tetragonal ordered Sr0.5Ca0.5B2C2 (P4/nbm) by MVS → electron effective mass m* 0.73 m_e
PuNi5 (P6/mmm), +0.5% biaxial strain in the (0001) plane by DFT-LDA → magnetization M 0.52 μB/atom
Ta3Ni (Pm-3n) by HSE06 hybrid DFT → formation energy -0.04 eV per atom
tetragonal Ca2PdGa3Al4 (P-4m2) by vdW-DF3-opt1 → V/N 19.1 A^3/atom
rhombohedral ordered CdSe0.125Te0.875 (R3m) by Stillinger-Weber (force field) → lowest optical-branch frequency at the BZ center (negative for an imaginary mode) 19.75 cm^-1
FeCo4Ni8 (C2/m), at 4 GPa by HSE06 hybrid DFT → electronic DOS in a window of about ±0.4 eV centered on the Fermi energy 0.337 states/eV per atom, spin polarization near the Fermi level -39.71 %, maximum atom-resolved spin moment 3.289 μ_B
monoclinic Sb3Te2S2 (C2/m) by GGA-PBEsol → formation energy -0.08 eV per atom
wolframite-type NiMoO4 (P2/c) by r2SCAN meta-GGA → maximum atom-resolved spin moment 1.638 μ_B, median energy of optical excitations 4.698 eV [lab value: NiMoO4 (C2/m): ordered moment 1.45 μB (for Ni, 1.5 K, neutron powder diffraction)]
tetragonal UAuP2 (I4/mmm) by HISS (remark: doubtful) → maximum atom-resolved spin moment 1.835 μ_B
orthorhombic Nb3Al4 (Immm) by SCAN (remark: doubtful: it includes the strain energy of another functional's geometry) → formation energy -0.28 eV per atom
orthorhombic RuFeCo4 (Pmmm), on the lattice of RuFeIr4 by r2SCAN meta-GGA → magnetization M 2.01 μB/atom
tetragonal ordered AgIn0.5Ga0.5S2 (I-42m) by MACE-MPA-0 (machine-learned potential) → V/N 23.7 A^3/atom
TaCu (P21/m), on the lattice of TaRh by r2SCAN meta-GGA → transverse acoustic velocity v_T in polycrystalline form 1.738 km/s, Debye temperature (elastic) 232.6 K
tetragonal Ti3Mo5 (P4/mmm) by HSE12s → electronic DOS in a window of about ±0.2 eV centered on the Fermi energy 0.940 states/eV per atom
trigonal ZrS2O6 (P-3m1) by HSE06+D3 (remark: doubtful: it relaxed to a cell whose proportions differ from the given one's by over 8%) → calculated energy gap 5.10 eV
monoclinic C6F4S4 (P2_1/c) by PET-MAD-S 1.6+D3(BJ) (machine-learned potential) → Hill-averaged shear modulus G_H 6.44 GPa, VRH-averaged elastic modulus E 16.01 GPa, Voigt-Reuss-Hill Poisson ratio ν_VRH 0.244